Simulation summary

mBEEF predicts that VFePtPd [I-4m2, tetragonal] (remark: doubtful) has a volume of 13.8 A^3/atom.

r2SCAN predicts that chalcopyrite CdGeP2 (-1.5% uniaxial strain along [001]) has a volume of 22.4 A^3/atom. Experiment gives unstrained CdGeP2 (I-42d) a volume of 22.15 Å³/atom (diffraction).